Computed values

formula & space group & case & method & remark & result & lab value \\
\hline
CdSe2O5 & C2/c & (001) surface, 13.1 Å film & DFT-PBEsol & - & electron affinity (EA) 3.51 eV & - \\
C4 Nb3 Ta1 (11-20) & R-3m, No. 166 & 6.3 Å film & DFT (r2SCAN) & - & WF 4.00 eV & - \\
Cd1 Li3 (110) & Fm-3m, No. 225 & 9.3 Å film & DFT-PBEsol & - & surface energy γ 0.66 J/m2 & - \\
C5 Nb1 Ta4 (100) & C2/m, No. 12 & 4.6 Å film & DFT-PBE & - & ⟨dNN⟩ 2.057 angstrom; film thickness t from the outermost nuclear positions 3.432 angstrom; minimum atomic pair distance r_min 2.012 angstrom & - \\
Nb2AlC MAX phase & P63/mmc, No. 194 & - & DFT (r2SCAN) & doubtful: it includes the strain energy of another functional's geometry & formation enthalpy -0.63 eV/atom & - \\
Mo1 N4 Nb3 & Pmm2, No. 25 & neutral niobium monovacancy (VNb) (site 3 of 3), 32-atom cell, from the pure elements & SevenNet-0 (machine-learned potential) & - & energy of formation 2.00 eV & - \\
GeS2 (germanium disulfide) & P3221, No. 154 & - & DFT-PBEsol & - & V/N 22.5 Å³/atom & GeS2 (I-42d): volume 22.88 Å³/atom (diffraction) \\
HfZrNbTe6 & Cm & sheet, 2 layers & r2SCAN+rVV10 & - & electronic density of states near the Fermi level (within about 0.2 eV) 0.457 states/eV per atom & - \\
I5 La3 Si1 (001) & P-1, No. 2 & 9.1 Å film & DFT (r2SCAN) & - & ionisation energy 3.99 eV & - \\
Al1 In1 P2 (100) & P-4m2, No. 115 & 14.0 Å film & DFT (r2SCAN) & - & ionisation energy 5.54 eV & - \\
Al1 As1 Ga1 N1 (11-20) & P3m1, No. 156 & 10.6 Å film & PBEsol+D3(BJ) & doubtful: it includes the strain energy of another functional's geometry & surface energy γ 0.25 J/m2 & - \\
VMo3N4 & P-3m1 & - & DFT (r2SCAN) & - & a-axis lattice constant 2.835 angstrom; unit cell dimension c 11.15 angstrom & - \\
1T-SnSe2 & P-3m1 & - & DFT (LDA) & - & V/N 24.7 Å³/atom & volume 25.73 Å³/atom (diffraction) \\
hieratite (potassium hexafluorosilicate) & - & (110) slab, 5.8 Å film & HSE06@PBE & - & electron affinity (EA) 1.27 eV & - \\
Nb1 S4 Sn1 & P-3m1, No. 164 & gallium substitutional on tin (GaSn), 1 in 4 & PBE+D3(BJ) & - & a-axis lattice constant 3.473 angstrom; unit cell dimension c 11.30 angstrom; mean dopant-site bond length (CN = 6) 2.449 angstrom; relative change in mean atomic volume -3.210 % & - \\
Al1 Bi1 Co2 (001) & P21, No. 4 & 5.0 Å film & DFT-PBE & - & electronic density of states near the Fermi level (within about 0.2 eV) 1.934 states/eV per atom & - \\
CsSrCl3 (cesium strontium chloride) & Cmcm, No. 63 & (110) slab, 12.4 Å film & DFT-PBEsol & - & electron affinity (EA) 1.97 eV & - \\
InGaS2 & - & neutral Ga-on-In antisite in a sheet, 36-atom cell & DFT-PBE & doubtful & ionisation energy 6.19 eV & - \\
Sn3Si2GeC6 & Cm & - & DFT-PBE & - & compression modulus 152 GPa & - \\
Be1 O2 Zn1 (110) & I-42d, No. 122 & 6.1 Å film & HSE06@PBE & - & ionisation energy 7.66 eV & - \\
Bi3 Sb1 & Fm-3m, No. 225 & - & DFT-PBEsol & - & compression modulus 62 GPa & - \\
full-Heusler Co2FeAl (110) & - & 4.0 Å film & DFT-PBEsol & - & electronic density of states near the Fermi level (within about 0.2 eV) 1.054 states/eV per atom; spin polarization around the Fermi energy -49.99 %; maximum atom-resolved spin moment 2.600 Bohr magnetons & - \\
ZnTe (zinc telluride) & P6422, No. 181 & (10-10) slab, 13.5 Å film & DFT-PBEsol & - & ionisation energy 4.90 eV & ZnTe (cubic): ionisation energy 5.76 eV (298 K, photoelectric threshold) \\
Co1 Ni1 Si4 (11-20) & R-3m, No. 166 & 7.5 Å film & DFT-PBE & doubtful: it includes the strain energy of another functional's geometry & surface energy γ 1.45 J/m2 & - \\
As3 B1 In2 & P3m1, No. 156 & neutral arsenic monovacancy (VAs) (next to 1 B), under +3% of biaxial strain in the (0001) plane (on the ordered crystal's own axes), 24-atom cell & PBE+D3(BJ) & - & electronic density of states near the Fermi level (within about 0.4 eV) 0.208 states/eV per atom & - \\
HfSe2 (hafnium diselenide) & - & phosphorus substitutional on selenium (PSe) in a sheet, 12.5% P & DFT-PBE & - & WF 5.38 eV & - \\
Ge1 N4 Si2 (010) & P21/m, No. 11 & 4.5 Å film & DFT-PBE & - & electron affinity (EA) 5.17 eV & - \\
Mo1 Ta1 W1 (110) & Fmm2, No. 42 & 3.9 Å film & RPBE & - & electronic density of states near the Fermi level (within about 0.2 eV) 1.209 states/eV per atom & - \\
Au1 Hf3 Ti1 Zn1 & Cm, No. 8 & - & optB88-vdW & doubtful: it includes the strain energy of another functional's geometry & enthalpy of mixing ΔH_mix from the C2/m end members Hf4AuZn and Ti4AuZn 9.612 meV/atom & - \\
Al1 Bi1 Ga1 Sb1 & - & (11-20)-oriented film, about 9 Å thick (on the ordered crystal's own axes), with As for the outermost Bi & PBE+D3(BJ) & - & calculated minimum direct band gap 0.699 eV & - \\
Ca2GeO4 (calcium orthogermanate) & P21/c, No. 14 & - & hybrid DFT (HSE06) & - & calculated maximum gap around the Fermi energy 5.777 eV; calculated HOMO-LUMO gap 5.777 eV & - \\
C1 Ge3 O16 Si4 & C2, No. 5 & - & MACE-MPA-0 (machine-learned potential) & - & formation enthalpy -2.25 eV/atom & - \\